DFT results

Formula & Symmetry & Case & Functional & Remark & Result & measured \\
\hline
In$_{2}$Sc$_{4}$N & I4/mmm & - & r²SCAN+rVV10 & - & density 4.92 g/cm³; energy relative to competing phases 148 meV/atom; crystal binding energy relative to isolated atoms 4.80 eV/atom; Fermi-level density of states 0.55 per eV per atom & - \\
CdYCsSe$_{3}$ & Cmcm & - & r²SCAN & - & mean atomic volume 32.1 Å³/atom & volume = 30.91 Å³/atom (153 K, diffraction) \\
BiYCaS$_{4}$ & P2/m & - & the study of doping limits (r²SCAN+rVV10, against HSE06's band edges) & - & n-type dopability limit below the conduction-band minimum (CBM) 0.72 eV; p-type doping limit relative to the valence band maximum 0.63 eV; max(n-type doping limit below CBM, p-type doping limit above VBM) 0.72 eV & - \\
Zr$_{6}$CO$_{2}$ & P$\bar{3}$1m & - & r²SCAN & - & formation energy -1.52 eV/atom & - \\
orthorhombic manganese germanium nitride & - & zinc at an interstitial site & r²SCAN & with the framework broken & binding energy of a single interstitial Zn atom -5.03 eV & - \\
B1 calcium telluride & - & - & r²SCAN+rVV10 & - & density 4.35 g/cm³; energy relative to competing phases -998 meV/atom; crystal binding energy relative to isolated atoms 4.29 eV/atom & density = 4.33 g/cm³ (B1), cohesive energy = 662 kJ/mol (heats of formation) \\
Sc$_{6}$F & P$\bar{3}$1m & - & r²SCAN & - & formation energy -0.72 eV/atom & - \\
Zn$_{3}$Pd & I4/mmm & neutral vacancy on the zinc sublattice, at the Zn-rich extreme & r²SCAN & - & ΔE$_{f}$ 0.95 eV & - \\